formula  symmetry  system  experiment  functional  remark  volume [Å³/atom]
Cu5Sn  R32  -  -  mBEEF  -  13.0
PdSe  P4₂/mmc, #131  at 3 GPa  PdSe (P42/mbc) at ambient pressure: volume = 19.50 Å³/atom (153 K, diffraction)  vdW-DF3-opt1  -  20.9
Ca₃AtI₅  R3, #146  -  -  r²SCAN+D3(BJ)  -  41.0
V₂Nb₂CN₃  P4mm, #99  -  -  r²SCAN+rVV10  -  9.9
HfIrCu₄  F-43m, #216  -  -  r2SCAN  -  13.1
K3RbBeP2  R3m  -  -  r²SCAN+D3(BJ)  -  32.3
CdPtSn  F-43m, #216  -  -  PBEsol  -  21.3
PbS  F-43m  -  PbS (Fm-3m): volume = 26.06 Å³/atom (250 K, diffraction)  PBEsol  -  34.9
SnTiO₃  P2₁/m, #11  -  -  r2SCAN  -  14.5
VAu  P4/nmm  -  -  LDA  doubtful  14.8
Li₂MgZnH₆  R3, #146  -  -  vdW-DF2  -  9.6
η-Ti₃N₂  -  -  -  r2SCAN  -  11.1
Zr₂VIn  P4/mmm, #123  -  -  PET-OMat-S (machine-learned potential)  -  20.5
Li4TeSeS4  C2/m  -  -  PBEsol  -  18.6
V₂WTi₂  R-3m, #166  -  -  PBEsol  -  14.6
Sc₅In₃N₈  R-3m, #166  -  -  r2SCAN  -  11.8
Ti3Mo3Al2  Pmm2  -  -  PBEsol  -  15.3
W₃Ge₄  I4/mmm, #139  -  -  SevenNet-0 (machine-learned potential)  -  15.7
CsVN2  Fd-3m  -  -  r2SCAN  -  18.0
B2 WMo  -  -  -  PBEsol  -  15.5
Na₂InSbBr₆  R3, #146  -  -  MACE-MPA-0 (machine-learned potential)  -  35.2
BeZn₃Te₄  Pm, #6  -  -  PBEsol  -  26.4
LaPd₂As₂  Fmmm, #69  -  -  r2SCAN  -  19.6
Na₃HgF₆  R3, #146  at 16 GPa  -  PBEsol  -  11.2
Sb₂N₄Se₃S  Cm, #8  -  -  r²SCAN+D3(BJ)  -  24.7
Re₃Sn  Pm-3n, #223  -  -  r²SCAN-L  -  16.2
Lu₂In₂GaN₅  R-3m, #166  -  -  OFR2  -  12.2
ZrPt₂Ni  P4/mmm, #123  -  -  LDA  -  14.7
Mg3Cu2Pb  P4/mmm  -  -  LDA  -  17.9
CoGe  P6/mmm, #191  -  -  HSE06  -  13.3
BaCO₃  Imm2, #44  -  BaCO3 (Pnma): volume = 15.19 Å³/atom (diffraction)  LDA  -  15.1
Ag₂Cu₂BiSb  P-4m2, #115  -  -  PBEsol  -  19.7